First-principles data

## Ti2GaC MAX phase, +1.8% shear strain between [0001] and [11-20]
DFT-PBEsol results
mean distance to the nearest neighbour: 2.262 Å
shortest distance from Ti to its first shell of neighbours: 2.089 Å
longest distance from Ti to its first shell of neighbours: 2.100 Å

## monoclinic LaNbO4 (P2/c), on the lattice of YNbO4
DFT-PBEsol results
shear modulus (Hill average): 70.90 GPa
Young's modulus (Hill average): 192.2 GPa
Poisson's ratio (Hill average): 0.356
longitudinal speed of sound in a polycrystal: 6.819 km/s
transverse speed of sound in a polycrystal: 3.227 km/s

## monoclinic Zr2N2O (P21/m), started as P21/m
HSE06+D3(BJ)-ATM results
theoretical band gap: 2.08 eV

## CdHgSSe (P3m1)
PET-MAD-S 1.6+D3(BJ) (machine-learned potential) results
lowest optical phonon at the zone centre (negative if imaginary): 29.58 cm⁻¹

## L12 MnNi3, +2% uniaxial strain along [111], other dimensions held
MEAM (force field) results
energy relative to the unstrained cell: 4.011 meV/atom
uniaxial stress, positive in tension: 5.553 GPa

## Sn5Ge4Si (Cm)
GFN1-xTB (tight binding) results
shear modulus (Hill average): 23.12 GPa
Young's modulus (Hill average): 62.01 GPa
Poisson's ratio (Hill average): 0.341
Vickers hardness (empirical estimate): 3.491 GPa
longitudinal speed of sound in a polycrystal: 4.207 km/s
transverse speed of sound in a polycrystal: 2.067 km/s

## tetragonal Ti2PdZn (P4/mmm), +1% biaxial strain in the (001) plane
DFT-PBE results
volume: 15.8 Å³/atom

## trigonal Ti3Nb2Cu5 (P3m1)
PET-OMat-S (machine-learned potential) results
remark: without LO-TO splitting
top optical phonon: 251 cm-1

## trigonal CoAl (P-3m1)
DFT-PBE results
net moment: 0.72 μB/atom

## trigonal CrMnSe2 (P-3m1)
DFT (LDA) results
remark: not the ground state; doubtful: the cell isn't fully relaxed
density of states within about 0.2 eV of the Fermi level: 2.125 states/eV per atom
mean Fermi velocity: 1.359 10⁵ m/s
largest spin moment on one atom: 0.000 μB

## berlinite AlPO4 (P3221), at 15 GPa
DFT-PBE results
volume: 10.4 Å³/atom
experimental value: AlPO4 (P3221) at ambient pressure: volume = 12.88 Å³/atom (298 K, diffraction)

## InSbSeTe2, isolated sheet, on the lattice of BiSbSeTe2
DFT-PBEsol results
remark: doubtful
ionization energy: 4.95 eV